First-principles data

At the HSEsol level, BaCaBi2O4I2 (Amm2) shows a theoretical lowest direct band-gap energy E_dir of 4.086 eV.
According to AM05, Mg2ZnO3 (P-6m2) has a theoretical lowest direct band-gap energy E_dir of 2.425 eV.
According to DD-r²SCANH, Sc3CuO6 (P-1) (+1.5% isotropic strain within the (010) plane) has a theoretical lowest direct band-gap energy E_dir of 2.492 eV.
According to r²SCANh, Al3B2As5 (R3m) (+2.4% biaxial strain in the (10-10) plane, other dimensions held) has a theoretical lowest direct band-gap energy E_dir of 1.172 eV, a strain energy Es of 15.42 meV/atom and a mean biaxial stress (tension positive) of 5.117 GPa.
At the Hartree-Fock level, K2CuGaF6 (C2/m) shows a theoretical lowest direct band-gap energy E_dir of 13.33 eV.
At the DFT-LDA level, LiYS2 (I4_1/amd) (-0.8% isotropic strain within the (001) plane) shows a theoretical lowest direct band-gap energy E_dir of 1.676 eV.
According to r²SCAN, Ga3BiSe4Te2 (Cm) (at the lattice parameters of BiSb3Se4Te2) has a theoretical lowest direct band-gap energy E_dir of 0.386 eV.
At the DD-RSH-CAM level, MgCdZn4Se2Te4 (C222) shows a theoretical lowest direct band-gap energy E_dir of 2.411 eV.
According to HSEsol, CuBiW2O8 (P1) has a theoretical lowest direct band-gap energy E_dir of 2.565 eV. Experiment gives it a smallest direct gap of 1.91 eV (powder, UV-visible absorption).
According to HSE, chalcopyrite MgSnP2 has a theoretical lowest direct band-gap energy E_dir of 2.120 eV.
At the TASK level, KBC (P6_3/mmc) shows a theoretical lowest direct band-gap energy E_dir of 1.665 eV.
According to r²SCAN+D3(BJ), In3Al3P2Sb4 (P3m1) (at a pressure of 3 GPa) (remark: doubtful: the gap is so narrow that the bands may be crossed or inverted) has a theoretical lowest direct band-gap energy E_dir of 0.021 eV.
At the r²SCAN+rVV10 level, BSi2P (I-42d) shows a theoretical lowest direct band-gap energy E_dir of 0.530 eV.
According to GLLB-SC, Ga2SiTe (I-42d) has a theoretical lowest direct band-gap energy E_dir of 1.576 eV.
At the WC level, Cs2SrF4 (I4/mmm) (+0.5% isotropic strain within the (001) plane) shows a theoretical lowest direct band-gap energy E_dir of 5.790 eV.
At the LDA (VWN) level, Sr2CdO3 (I4/mmm) (at a pressure of 8 GPa) shows a theoretical lowest direct band-gap energy E_dir of 1.996 eV.
At the revTPSS level, AlSCl (P3m1) shows a theoretical lowest direct band-gap energy E_dir of 4.207 eV.
According to r²SCAN, LiTe (P-1) has a theoretical lowest direct band-gap energy E_dir of 0.550 eV.
At the HSE level, cesium hexafluoroniobate (CsNbF6) (R-3m) shows a theoretical lowest direct band-gap energy E_dir of 7.778 eV.
According to HSE, CsRbLiAlH6 (P3m1) has a theoretical lowest direct band-gap energy E_dir of 3.715 eV.
According to HSE12s, BaMgAg2V2O8 (P-3) (+0.75% strain applied along the [1-100] axis) has a theoretical lowest direct band-gap energy E_dir of 5.076 eV, a strain energy Es of 0.245 meV/atom and a uniaxial tensile stress (negative in compression) of 0.769 GPa.
According to r²SCAN, TlHfS2Cl (P21/m) (+3% uniaxial strain along [010], other dimensions held) has a theoretical lowest direct band-gap energy E_dir of 1.800 eV.
At the evGW@r²SCAN level, PbGe4SiN8 (R3m) shows a theoretical lowest direct band-gap energy E_dir of 2.113 eV.
According to optB88-vdW, hafnium triselenide (HfSe3) (P2_1/m) has a theoretical lowest direct band-gap energy E_dir of 0.530 eV.